Calculated properties

Q: What does r²SCAN give for the zirconium vanadium germanide ZrVGe (I4/mmm)?
A: The crystallographic density D_x is 7.045 g/cm3, the average distance from each atom to its closest neighbor is 2.659 Å, the a is 3.734 Å, the unit-cell parameter c is 14.53 Å and the mean Ge-site bond distance (CN = 9) is 2.699 Å.
Experiment gives it a = 3.754, c = 14.488 Å (powder X-ray diffraction).

Task: estimate the r²SCAN result for Cu₂STe (I4̄2d).
Answer: crystallographic density D_x 5.742 g/cm3, average distance from each atom to its closest neighbor 2.311 Å, a 5.496 Å, unit-cell parameter c 10.98 Å and mean Cu-site bond distance (CN = 4) 2.390 Å

Task: estimate the r²SCAN result for the lutetium scandium hafnium carbide LuSc₃Hf₂C₄ (C2).
Answer: crystallographic density D_x 7.566 g/cm3, average distance from each atom to its closest neighbor 2.299 Å, a 5.760 Å, b-axis lattice constant 10.07 Å, unit-cell parameter c 5.760 Å and conventional unit cell angle β 110.1 degrees

Q: What does r²SCAN give for the lanthanum aluminum indium oxide La₂AlInO₆ (R3̄)?
A: The crystallographic density D_x is 6.876 g/cm3, the average distance from each atom to its closest neighbor is 2.035 Å, the a is 5.648 Å, the unit-cell parameter c is 13.52 Å, the average bond length from Al to its 6 closest atoms is 1.916 Å and the average bond length from In to its 6 closest atoms is 2.141 Å.

Q: What does r²SCAN give for the potassium hafnium bromide K₂HfBr₆ (C2/m)?
A: The crystallographic density D_x is 4.051 g/cm3, the average distance from each atom to its closest neighbor is 2.772 Å, the a is 12.95 Å, the b-axis lattice constant is 7.499 Å, the unit-cell parameter c is 7.652 Å and the conventional unit cell angle β is 125.7 degrees.

Q: What does r²SCAN give for the calcium ruthenium iridium silicide CaRuIrSi₂ (I4̄m2)?
A: The crystallographic density D_x is 7.711 g/cm3, the average distance from each atom to its closest neighbor is 2.538 Å, the a is 4.144 Å, the unit-cell parameter c is 9.770 Å and the mean Ir-site bond distance (CN = 4) is 2.372 Å.

Q: What does r²SCAN give for Y₄ZrNbZn₆ intermetallic (C2/m)?
A: The crystallographic density D_x is 6.293 g/cm3, the average distance from each atom to its closest neighbor is 2.922 Å, the a is 14.62 Å, the b-axis lattice constant is 4.878 Å, the unit-cell parameter c is 8.395 Å and the conventional unit cell angle β is 124.7 degrees.

Task: estimate the HSE06 result for the zinc hafnium titanium oxide Zn₂HfTiO₆ (R3).
Answer: crystallographic density D_x 6.930 g/cm3, average distance from each atom to its closest neighbor 1.957 Å, a 5.186 Å, unit-cell parameter c 13.99 Å and mean Hf-site bond distance (CN = 6) 2.090 Å

Q: What does r²SCAN give for Ba₃CaSn₂Bi₂ intermetallic (Fmmm)?
A: The crystallographic density D_x is 6.391 g/cm3, the average distance from each atom to its closest neighbor is 3.639 Å, the a is 9.661 Å, the b-axis lattice constant is 10.89 Å, the unit-cell parameter c is 10.94 Å and the average bond length from Ca to its 12 closest atoms is 3.716 Å.

Task: estimate the r²SCAN result for the scandium copper silicide ScCuSi (P6̄2m).
Answer: crystallographic density D_x 4.902 g/cm3, average distance from each atom to its closest neighbor 2.561 Å, a 6.383 Å, unit-cell parameter c 3.934 Å and mean Cu-site bond distance (CN = 4) 2.486 Å
When ScCuSi (P-62m) is measured, the density is 4.85 g/cm³ (Fe2P type, X-ray density, X-ray powder diffraction) and a = 6.426, c = 3.922 Å (Fe2P type, X-ray powder diffraction).

Q: What does r²SCAN give for WSi5C6 (P3m1)?
A: The crystallographic density D_x is 5.095 g/cm3, the average distance from each atom to its closest neighbor is 1.897 Å, the a is 3.088 Å, the unit-cell parameter c is 15.64 Å and the mean W-site bond distance (CN = 4) is 2.042 Å.

Q: What does r²SCAN give for pyrite-type GeO₂?
A: The crystallographic density D_x is 6.720 g/cm3, the average distance from each atom to its closest neighbor is 1.918 Å, the a is 4.694 Å and the average bond length from Ge to its 6 closest atoms is 1.918 Å.
When GeO2 (rutile, P42/mnm) is measured, the density is 6.2777 g/cm³ (298 K, X-ray density).